First-principles data

At the HSE level, a film, in (100) orientation, of RhPt5 (about 10 Å thick, with Ni for the outermost Pt) shows a calculated band gap of 0.00 eV.
Experimentally, CaZnOS (P63mc) has an optical gap of 4.5 eV (the peak of the host exciton's band, not its onset, at 10 K, by luminescence excitation spectroscopy, on a powder). At the r²SCAN+D3(BJ)-ATM level, the (11-20) surface of CaZnOS (P63mc) (5.6 Å film) shows a calculated band gap of 3.11 eV.
At the DD-r²SCANH level, AgBC4N4 (P-43m) shows a calculated band gap of 8.51 eV.
According to GAM, a (110)-oriented MgGa2GeO6 surface (C2/c, monoclinic) (12.9 Å film) has a calculated band gap of 2.47 eV.
At the HSE level, a film, in (100) orientation, of MnCoSn4 (about 10 Å thick, with Pb for the outermost Sn) shows a calculated band gap of 0.00 eV.
According to SCAN+rVV10, the (100) surface of PtSbSe (Pmn21) (10.2 Å film) has a calculated band gap of 0.00 eV.
In experiments on bulk HfO2 (amorphous), the band gap is 5.7 eV (electron energy loss spectroscopy). At the MS1 level, the (100) surface of hafnium dioxide (HfO2) (Pmn21, orthorhombic) (5.1 Å film) shows a calculated band gap of 3.08 eV.
According to HSE, a (0001)-oriented Ir2CoAl4 surface (R-3m, rhombohedral) (19.9 Å film) has a calculated band gap of 0.00 eV.
At the HSE level, a film, in (010) orientation, of MnIr5 (about 11 Å thick, with Pt for the outermost Ir) shows a calculated band gap of 0.00 eV.
At the PBEsol+DMFT level, a (100)-oriented Ba2CoB2O6 surface (C2/m, monoclinic) (4.2 Å film) (remark: not the ground state) shows a calculated band gap of 3.83 eV.
At the SOGGA level, the (110) surface of RuIr2NiAl4 (P4mm) (4.2 Å film) shows a calculated band gap of 0.00 eV.
At the revPBE0 level, RbNa2ReO4 (I-4, tetragonal) shows a calculated band gap of 3.88 eV.
At the HSE12s level, a (110)-oriented TaTcIrAl surface (F-43m, cubic) (10.9 Å film) shows a calculated band gap of 0.00 eV.
At the DFT-LDA level, Rb2Li4Br5Cl (C2, monoclinic) shows a calculated band gap of 3.90 eV.
At the HSE level, CsRbLi2Cd2Te4 (C222) shows a calculated band gap of 2.32 eV.
According to GGA-PBEsol, Fr2ScAgCl6 (Fm-3m) has a calculated band gap of 3.21 eV.
According to HISS, Ba3NF3 (P21/m, monoclinic) has a calculated band gap of 2.62 eV.
At the PBE0 level, Cd3BeS2Te2 (Pm, monoclinic) shows a calculated band gap of 1.93 eV.
At the HSE12 level, a (001)-oriented LaBiO4 surface (C2/c, monoclinic) (6.2 Å film) shows a calculated band gap of 2.78 eV.
At the r²SCAN level, TiRu4Si3 (Pmmm, orthorhombic) shows a calculated band gap of 0.00 eV.
According to GGA-PBEsol, Pd2InPb3 (Fmm2, orthorhombic) has a calculated band gap of 0.00 eV.
When WMoS4 (alloy, P63/mmc) is measured, the band gap is 1.4 eV (photoluminescence at ambient conditions). According to GW (G₀W₀@PBEsol), WMoS4 (Pc, monoclinic) has a calculated band gap of 1.39 eV.
At the r²SCAN+SOC level, a (010)-oriented ScZr4In surface (Cmmm, orthorhombic) (14.1 Å film) shows a calculated band gap of 0.00 eV.
At the r²SCAN level, a (11-20)-oriented GaBN2 surface (P3m1, trigonal) (8.6 Å film) shows a calculated band gap of 2.44 eV.
According to HSE12, the (11-20) surface of Hf2AlC MAX phase (P63/mmc) (6.5 Å film) has a calculated band gap of 0.00 eV.
According to HSE12, LaAlNb2O8 (P2, monoclinic) has a calculated band gap of 5.24 eV.
At the r²SCAN level, a film, in (100) orientation, of HgTlCl (about 9 Å thick (on the ordered crystal's own axes), with I for the outermost Cl) shows a calculated band gap of 1.61 eV.
At the HSEsol level, a (11-20)-oriented CdTiTeO6 surface (P312, trigonal) (5.2 Å film) shows a calculated band gap of 3.63 eV.
According to mBJ, BeGeP2 (Fdd2, orthorhombic) has a calculated band gap of 1.66 eV.
At the HISS level, a film, in (100) orientation, of BaCoSi2 (about 10 Å thick (on the ordered crystal's own axes), with Sr for the outermost Ba) shows a calculated band gap of 0.00 eV.
At the GGA-PBEsol level, a (110)-oriented Co2Pd2Ni surface (I4mm, tetragonal) (7.4 Å film) shows a calculated band gap of 0.00 eV.
According to HSE, K2NaCuF6 elpasolite (remark: not the ground state) has a calculated band gap of 3.64 eV.